First-principles data

MnPd₂Pb (space group Fm-3m), same cell size and shape as MnPd₂Sn / DFT (PBEsol) / density of states within about 0.2 eV of the Fermi level: 0.468 states/eV per atom / mean Fermi velocity: 6.265 10⁵ m/s / spin polarisation near the Fermi level: -15.45 % / largest spin moment on one atom: 3.940 μB
Cu2La2Sb2N (space group I4/mmm) / DFT (PBEsol) / elastic constant C33: 109.5 GPa / elastic constant C44: 19.38 GPa / Poisson's ratio (Hill average): 0.344
Li₂ScGaTe₄ (space group I-4) / DFT-LDA / mean electron mass: 0.57 m_e
TiTaNbAl₅ (space group P4/mmm) / DFT (r2SCAN) / resistivity from phonons at 300 K (in the basal plane): 13.36 μΩ cm / resistivity from phonons at 300 K (along c): 36.56 μΩ cm / electron-phonon coupling constant λ: 0.173 / electrons' mean free path at 300 K: 15.66 nm
LaAlSi (space group P-6m2) / MACE-MPA-0 (machine-learned potential) (remark: without LO-TO splitting) / top optical phonon: 419 cm-1; vs experiment: LaAlSi (body-centered tetragonal, LaPtGe-type, I41md): highest zone-centre phonon 422 cm⁻¹ (single crystal, 300 K, polarized Raman spectroscopy)
Hg₃Zn₃Se₄Te₂ (space group Cm), at a pressure of 1.5 GPa / DFT (PBEsol) (remark: without LO-TO splitting) / top optical phonon: 218 cm-1
In₂Ti₂O₇ (space group C2/m), biaxial ε∥ = -2%, (001) plane / DFT (PBEsol) / volume: 13.4 Å³/atom
NbNiSi (space group P4/nmm) / MACE-MPA-0 (machine-learned potential) (remark: without LO-TO splitting) / top optical phonon: 382 cm-1